Simulation summary

| compound | symmetry | case | observed | method | atomic volume [A^3/atom] |
|---|---|---|---|---|---|
| CuAlTe₂ | I4̄2d | - | - | mBEEF | 27 |
| cooperite (PtS) | - | -1% [100] uniaxial strain | unstrained PtS (P42/mmc): volume 18.36 Å³/atom (diffraction) | WC | 18 |
| Cd6HfO8 | Fm-3m | - | - | HSE06 | 14 |
| CaSn₂Br₆ | R3̄m | - | - | LDA | 31 |